DFT results

[PBE] Ga₂N₃Zr₅ (space group #166): calculated band gap = 0.00 eV
[r²SCAN+U] KNiO2 (space group P4/nmm): calculated band gap = 0.00 eV
[HSE06] PbSnTe₄Tl₂ (space group #121): calculated band gap = 0.63 eV
[r²SCAN] NdO(OH) (space group P21) (remark: 4f levels left out): calculated band gap = 4.51 eV
[r²SCAN+rVV10] antimony (space group #164): calculated band gap = 0.00 eV; vs measured: Sb (amorphous): band gap 0.1 eV
[r²SCAN+U] Ac3BiFe4O12 (space group Pm): calculated band gap = 2.66 eV
[r²SCAN] As₃GePaRh₆ (space group #187): calculated band gap = 0.00 eV
[HSE06] ordered K₀.₅Na₀.₅Cu₂P (space group #160): calculated band gap = 1.56 eV
[HSE06] beta-cobalt(II) hydroxide: calculated band gap = 3.70 eV
[DD-r²SCANH with spin-orbit coupling] C₂CsCu (space group #131): calculated band gap = 3.83 eV
[DD-r²SCANH] AlB₂O₆Sc (space group #148): calculated band gap = 8.15 eV
[r²SCAN+rVV10] Tl2Cd2ICl5 (space group Imm2): calculated band gap = 2.18 eV
[HSE06] I₂Mn₂O (space group #139): calculated band gap = 2.97 eV
[vdW-DF-cx] palladium dioxide (space group #164): calculated band gap = 0.94 eV
[r²SCAN] W10C9 (space group R-3m): calculated band gap = 0.00 eV
[r²SCAN] O₆ReV (space group #1): calculated band gap = 1.34 eV
[HSE06] TcO(SO4) (space group C2/c): calculated band gap = 2.05 eV
[r²SCAN] GdCmO₃ (space group #156): calculated band gap = 3.46 eV
[r²SCAN+rVV10] Cs₅I₃Se (space group #185): calculated band gap = 1.76 eV
[HSE06] NiO₉Ru₂Sr₃ (space group #165): calculated band gap = 2.47 eV
[HSEsol] AgSbSe₄Sn₂ (space group #12): calculated band gap = 0.00 eV
[r²SCAN+U] La₂MgNiO₆ (space group #12): calculated band gap = 1.63 eV
[r²SCAN] Al₂CoSc (space group #63): calculated band gap = 0.00 eV
[r²SCANh] Ag₂AlITe₂ (space group #119): calculated band gap = 1.65 eV
[HSE06] BaZn2P2 (space group P63/mmc): calculated band gap = 0.77 eV
[HSE06] calcium metagermanate (space group #167): calculated band gap = 3.68 eV
[HSE06] Cl₂Pd₃Se₄ (space group #12): calculated band gap = 1.00 eV
[r²SCAN] Ba2Ti2O5 (space group P4/mmm): calculated band gap = 0.00 eV
[HSE06] MgPtO3 (space group R-3): calculated band gap = 3.87 eV
[HSE06] AgScSe₂ (space group #186): calculated band gap = 1.81 eV
[r²SCAN] NaCl-type holmium bismuthide (remark: 4f levels left out): calculated band gap = 0.00 eV; vs measured: band gap 0 eV (metallic, no gap)
[r²SCAN] Pr2NiScO6 (space group P21/c) (remark: 4f levels left out): calculated band gap = 0.82 eV